formula & symmetry & case & functional & result & measured \\
\hline
Al$_{2}$O$_{3}$ & #60 & - & HSE06 & theoretical E$_{g}$^dir 7.50 eV & Al2O3 (hR10, R-3c): band gap = 8.7 eV (ceramic, >99% purity) \\
Ag2HgF4 & P43212 & - & HSE06 & theoretical E$_{g}$^dir 1.62 eV & - \\
LiBaCl$_{3}$ & #167 & - & HSE06 & theoretical E$_{g}$^dir 6.31 eV & - \\
Cd5Te4Cl2 & P42/nmc & - & r2SCAN+rVV10 & theoretical E$_{g}$^dir 1.36 eV & - \\
K$_{2}$Ge$_{2}$Si$_{2}$O$_{7}$ & #164 & - & HSE06 & theoretical E$_{g}$^dir 4.86 eV & - \\
ScBr$_{3}$ & #148 & - & HSE06 & theoretical E$_{g}$^dir 4.41 eV & optical gap = 3.5 eV (p to d band edge, approximate, optical absorption) \\
r-BN & R3m & - & HSE06 & theoretical E$_{g}$^dir 6.11 eV & BN (hexagonal (layered), P63/mmc): smallest direct gap = 6.42 eV (film, 300 K, photocurrent excitation spectroscopy) \\
NaCaVO$_{4}$ & #4 & treated as non-magnetic & r2SCAN & theoretical E$_{g}$^dir 4.33 eV & - \\
HfNbWN$_{5}$ & #36 & - & r2SCAN & theoretical E$_{g}$^dir 1.42 eV & - \\
Bi3SCl7 & P3m1 & - & HSE06 & theoretical E$_{g}$^dir 3.62 eV & - \\
ScGaN2 & P3m1 & - & HSE06 & theoretical E$_{g}$^dir 3.76 eV & - \\
PbIn$_{2}$Se$_{4}$ & #166 & - & HSE06 & theoretical E$_{g}$^dir 1.28 eV & - \\
BaGe$_{2}$ & #212 & - & r2SCAN & theoretical E$_{g}$^dir 0.43 eV & BaGe2 (orthorhombic, Pnma): band gap = 1.0 eV \\
Cs2CaGeBr6 & Fm-3m & - & HSE06 & theoretical E$_{g}$^dir 4.05 eV & - \\
KTlCl$_{2}$ & #129 & - & HSE06 & theoretical E$_{g}$^dir 3.79 eV & - \\
La2CBr2 & R-3m & - & HSE06+D3 & theoretical E$_{g}$^dir 1.01 eV; ρ 5.56 g cm⁻³; ΔE vs. competing phases 166 meV per atom & - \\
YGeSbO6 & P312 & - & HSE06 & theoretical E$_{g}$^dir 5.86 eV; bandgap calculated with spin–orbit coupling (SOC) 5.61 eV; ρ 5.79 g cm⁻³; ΔE vs. competing phases -23 meV per atom & - \\
BaAgCuGeS$_{4}$ & #82 & - & r2SCAN & theoretical E$_{g}$^dir 1.52 eV & - \\
LiBeScN2 & P3m1 & - & HSE06 & theoretical E$_{g}$^dir 3.88 eV & - \\
antifluorite Mg$_{2}$Sn & #225 & - & HSE06 & theoretical E$_{g}$^dir 2.05 eV & smallest direct gap = 1.2 eV \\
RbCuF6 & R-3 & - & HSE06 & theoretical E$_{g}$^dir 2.88 eV & - \\
Mg$_{3}$Sb$_{2}$ & #164 & - & HSE06 & theoretical E$_{g}$^dir 1.82 eV & - \\
GaVO4 & Cmcm & - & HSE06 & theoretical E$_{g}$^dir 4.84 eV & - \\
Ca$_{2}$HfZrN$_{4}$ & #166 & - & r2SCAN & theoretical E$_{g}$^dir 1.56 eV & - \\